HSEsol run on trigonal Bi₂In₂Te₅ (space group P3̄m1) finished: volume per atom = 31 A^3/atom
r2SCAN meta-GGA run on tetragonal Al₂MnSi (space group P4₂/mnm) finished: ρ_calc = 3.76 g/cm³, formation energy ΔEcp relative to the most competing phases = 88 meV per atom, E_coh = 3.93 eV/atom
r2SCAN meta-GGA run on tetragonal HfNiY (space group P4/nmm) finished: magnetic moment = 0.0 Bohr magnetons per atom
r2SCAN meta-GGA run on MoMn3B4 (space group Pm) finished: formation enthalpy = -0.5 eV/atom
r2SCAN meta-GGA run on triclinic FeO (space group P1̄) finished: formation enthalpy = -1.3 eV/atom [experiment: FeO (Fm-3m): formation enthalpy -272 kJ/mol, or -1.41 eV/atom (powder, tabulated thermochemical value)]
r2SCAN meta-GGA run on ZnGa2SiP4 (space group I-42m) finished: volume per atom = 20 A^3/atom
HSE06, with r2SCAN's spin-orbit correction run on rhombohedral P₂Se₆Sn (space group R3) finished: calculated absorber band gap in the cell = 1.34 eV
r2SCAN meta-GGA run on orthorhombic MnNi₂ (space group Cmmm) finished: compression modulus = 176 GPa
r2SCAN meta-GGA run on monoclinic LaPd₂Ti₂ (space group C2/m) finished: volume per atom = 21 A^3/atom
GW (G0W0@HSE06) run on tetragonal Ho₂O₂Se (space group I4/mmm) (remark: 4f levels left out) finished: calculated bandgap energy = 3.8 eV
diffusion Monte Carlo on cohesion (with LDA's fixed nodes) run on monoclinic Na₅P₃Si (space group P2₁/c) finished: DMC cohesive energy = 2.77 eV/atom
r2SCAN meta-GGA run on CoPd7 (space group I4/mmm) finished: calculated bandgap energy = 0.0 eV
r2SCAN meta-GGA run on tetragonal SiC₄H₈Br₄ (space group P4̄2₁c) finished: volume per atom = 16 A^3/atom [experiment: volume 15.38 Å³/atom (diffraction)]
r2SCAN meta-GGA run on orthorhombic MgNi₂P₄ (space group Fddd) finished: ρ_calc = 4.05 g/cm³, formation energy ΔEcp relative to the most competing phases = 188 meV per atom, E_coh = 3.86 eV/atom, DOS at EF = 0.48 per eV per atom
PBEsol+DMFT at 600 K with no U on the anions run on monoclinic Mn₂O₅P (space group C2/c), double counting: following, bands: pbesol, kelvin: 600 finished: relative DMFT spectral weight of the magnetic ions at the poorer gap edge (taken as 0 for no gap or a gap set by a wide band) = 34 %
r2SCAN+U run on triclinic O₆Ti₂Zr (space group P1) finished: shear modulus μ = 71 GPa, modulus of elasticity in tension = 188 GPa